Computed values

- AuSb3 [R-3m]: r2SCAN+rVV10 mean atomic volume 25.5 Å3/atom; vs experiment: AuSb3 (Im-3m): volume = 28.09 Å³/atom (diffraction)
- Ca5CePd6 [Cmmm]: DFT-r2SCAN mean atomic volume 21.9 Å3/atom
- Zr13Zn2 [P-1]: DFT-r2SCAN mean atomic volume 22.1 Å3/atom
- YZn16Hf7O32 [C2/m]: r2SCANh mean atomic volume 12.8 Å3/atom
- Ca4ZnO5 [I4]: r2SCAN+rVV10 mean atomic volume 12.9 Å3/atom
- HfTaSi [Fmmm]: DFT-r2SCAN mean atomic volume 17.1 Å3/atom
- HfTiO4 [P2/c]: r2SCAN+rVV10 mean atomic volume 10.4 Å3/atom
- Pd3Se4 [R-3m]: r2SCAN+rVV10 mean atomic volume 19.5 Å3/atom
- Ag2CdSiTeSe3 [P1]: r2SCAN+rVV10 mean atomic volume 26.3 Å3/atom
- LiGe3P3 [Pmc21]: DFT-r2SCAN mean atomic volume 20.7 Å3/atom
- CaAlTaO5 [C2/c]: DFT-PBEsol mean atomic volume 12.6 Å3/atom; vs experiment: CaAlTaO5 (P21/c): volume = 12.47 Å³/atom (170 K, diffraction)
- Ag24(AsO4)(PO4)7 [I23]: r2SCANh mean atomic volume 13.7 Å3/atom
- C2ONSF [Pca2_1]: r2SCAN+rVV10 mean atomic volume 15.5 Å3/atom; vs experiment: volume = 16.83 Å³/atom (diffraction)
- PtHf12Sn3O32 [C2]: DFT-r2SCAN mean atomic volume 12.1 Å3/atom
- Y3MnCo8 [R3m]: DFT-r2SCAN mean atomic volume 14.7 Å3/atom
- AsO2 [Pnma]: r2SCAN+rVV10 mean atomic volume 14.0 Å3/atom; vs experiment: volume = 13.63 Å³/atom (diffraction)